CV2 (P-3m1), ε_[11-20] = -1.2%, uniaxial by HISS -> V/N 10.3 Å³/atom [experiment: unstrained CV2 (Pbcn): volume 10.99 Å³/atom (diffraction)]
BN (P-6m2), +1.5% uniaxial strain along [0001] by HSE06+BSE -> Eb (lowest direct exciton) 0.718 eV, optical gap (lowest bright exciton) 5.107 eV, n_BSE(589 nm) 2.168 [experiment: unstrained BN (hexagonal, P63/mmc): exciton binding energy 130 meV; unstrained BN (phase not stated): refractive index 2.117 (at 589 nm, 4-coordinate polymorph)]
NbTa3 (Immm), at 8 GPa by PET-OMAD-S (machine-learned potential) -> V/N 16.9 Å³/atom
GaGe2Sb (I-42d) by GGA-PBEsol -> ΔHf 0.03 eV atom⁻¹
PtIr5 (Cmmm), +2% isotropic strain within the (001) plane by HSE12s -> V/N 14.4 Å³/atom
Al3InMg2O8 (R-3m) by GW (G0W0@HSE06) -> calculated min. direct gap 6.516 eV
Sn2SSeTe2 (C2) by HSE06 -> calculated band gap Eg 1.15 eV
Tl2ZnCl2 (I4/mmm) by GGA-PBEsol (remark: without LO-TO splitting) -> highest-frequency Γ mode without LO–TO splitting 149 cm⁻¹
CuAgCa2P2 (P-6m2) by HSE06 -> bulk modulus K 70 GPa
Ba2CaSbBr2Cl (P4/mmm), on the lattice of Sr2CaSbBr2Cl by PET-OMAD-S (machine-learned potential) (remark: without LO-TO splitting) -> highest-frequency Γ mode without LO–TO splitting 190 cm⁻¹
TlMgLiF4 (I4mm) by GGA-PBEsol -> hole eff. mass (directional harmonic avg.) 1.188 m₀, elastic constant C11 90.22 GPa, elastic constant C12 23.67 GPa, elastic constant C13 19.20 GPa, elastic constant C33 53.02 GPa
Mo2HfTaP4 (Amm2) by PET-OMat-S (machine-learned potential) -> lowest optical-branch frequency at the BZ center (negative for an imaginary mode) 106.8 cm⁻¹
Pb5Sn3O12 (P1) by r²SCAN -> V/N 14.9 Å³/atom
SnBa3S4 (Pmm2), under 6 GPa by PET-MAD-S 1.6 (machine-learned potential) -> V/N 27.0 Å³/atom
GaB3N4 (Pm) by r²SCAN -> density 4.217 g/cm³, mean distance to the closest neighbouring atom 1.540 Å, cell length a 4.526 Å, cell parameter along the b axis 2.620 Å, length of lattice vector c 5.316 Å, β angle of the conventional unit cell 98.76 °
AlN (aluminum nitride) (P4_2/mnm), -2% isotropic strain within the (110) plane by MEAM (force field) (remark: doubtful: it relaxed to a cell whose proportions differ from the given one's by over 8%) -> total energy per atom referenced to zero strain 10.87 meV atom⁻¹, half-trace of the in-plane stress tensor (compression negative) -8.180 GPa
AgCd2BaSi (I4mm) by r²SCAN -> V/N 24.8 Å³/atom
Na3H2F (P-3m1) by TASK (remark: doubtful) -> hole eff. mass (directional harmonic avg.) 3.070 m₀
GaScN2 (R-3m), ε_[0001] = -2%, uniaxial by r²SCAN -> mean transverse strain ε_trans 0.369 %
Ba2AlNbO6 (P4/mmm) by GGA-PBEsol -> ΔHf -3.00 eV atom⁻¹
BiBa2Cs2Sb (P-4m2) by GAM -> V/N 58.6 Å³/atom
Au2MgS4 (I4_1/a) by GGA-PBEsol -> ΔHf -0.46 eV atom⁻¹
Be2Sn2P3Bi (C2) by GGA-PBEsol -> G_VRH 41.15 GPa, modulus of elasticity (Hill average) 102.6 GPa, ν (Hill average) 0.247, isotropic aggregate VP 4.798 km s⁻¹, speed of sound (shear waves, polycrystal) 2.782 km s⁻¹, Debye temperature from elastic constants 329.2 K
PtMn3 (Pm-3m), +3% isotropic strain within the (110) plane by AM05 -> V/N 12.0 Å³/atom
Sn2Ge3SiN8 (R3m) by GGA-PBEsol -> Debye temperature from elastic constants 662.7 K
Ta (Im-3m), -1% biaxial strain in the (111) plane by optB86b-vdW -> product of resistivity and electron mean free path in the ab plane 4.169 10⁻¹⁶ Ω m², c-axis resistivity scaling figure of merit (ρ0λ) 4.093 10⁻¹⁶ Ω m², total energy per atom referenced to zero strain 3.211 meV atom⁻¹, half-trace of the in-plane stress tensor (compression negative) -2.926 GPa
In5P4As (R3m) by r²SCAN -> ΔHf -0.38 eV atom⁻¹
Ga2CuAuO4 (P-6m2) by mBEEF (remark: doubtful: the cell isn't fully relaxed) -> hole eff. mass (directional harmonic avg.) 0.428 m₀
ReB2-type ruthenium diboride by r²SCAN+SOC -> DOS within ~0.2 eV of EF 0.336 states/eV per atom
ZnKNaS2 (P3m1) by HSE06 -> ΔHf -0.73 eV atom⁻¹
AlIn2AsSb2 (I-4m2), +3% isotropic strain within the (001) plane by r²SCAN -> calculated min. direct gap 0.231 eV
Al5Co4Ta (P4/mmm) by r²SCAN -> V/N 12.3 Å³/atom